First-principles data

According to SevenNet-0 (machine-learned potential), Ge3Ni3PtSi (space group Pm) (-2.4% uniaxial strain along [001]) has a volume of 14 Å³/atom. According to PBEsol, CaYb (space group Pmmn) (-2.25% uniaxial strain along [100]) has a uniaxial stress, positive in tension of -0.612 GPa. According to PBE, MgCd2Sn3O6 (space group P3m1) has an energy of formation of -1.2 eV/atom. According to WC, CdS2Zn (space group P-4m2) (on the lattice of CdZnSe2) has a theoretical band gap of 1.0 eV. According to PBEsol, CdZnTe2 (space group P-4m2) (+2.4% biaxial strain in the (110) plane, other dimensions held) has a lowest optical phonon at the zone centre (negative if imaginary) of 45.70 cm⁻¹. According to PW91, NbO6Pb2Zr (space group P4/mmm) has a density of states within about 0.2 eV of the Fermi level of 0.328 states/eV per atom. At the WC level, NiO6Ti2Zn (space group R3) (-3% uniaxial strain along [1-100]) shows a net moment of 0.2 μB/atom. According to PBE0@PBE, In2GaAlN4 (space group P3m1) (+1.2% uniaxial strain along [0001]) has a theoretical band gap of 2.0 eV. At the RPBE level, Si8TaTi3 (space group Pmm2) shows a density of states within about 0.4 eV of the Fermi level of 0.361 states/eV per atom. According to SevenNet-0 (machine-learned potential), CoPd (space group R-3m) has a volume of 13 Å³/atom. At the PBEsol level, hexagonal La2O3 (-3% biaxial strain in the (0001) plane) shows a strain normal to the (0001) plane of 3.866 %. At the r2SCAN level, La3LuO6 (space group Pm) shows a mean distance from the Lu site to its 4 nearest neighbours of 2.192 Å. According to r2SCAN, CdGaInO4 (space group R3m) (at 7.5 GPa) has a mean electron mass of 0.21 m_e. According to PBE, Cd4Pb2S3Se3 (space group P3m1) has a theoretical smallest direct gap of 1.312 eV. At the PBE level, lautite (CuAsS) (space group Pnma) (+2% biaxial strain in the (001) plane, other dimensions held) shows a density of states within about 0.4 eV of the Fermi level of 0.106 states/eV per atom, an energy relative to the unstrained cell of 6.970 meV/atom and a mean in-plane stress, positive in tension of 2.689 GPa. As measured, CdS (F-43m) has a volume of 24.81 Å³/atom (diffraction). According to Stillinger-Weber (force field), CdS (space group R3m) (started as R3m (form 2)) has a volume of 25 Å³/atom.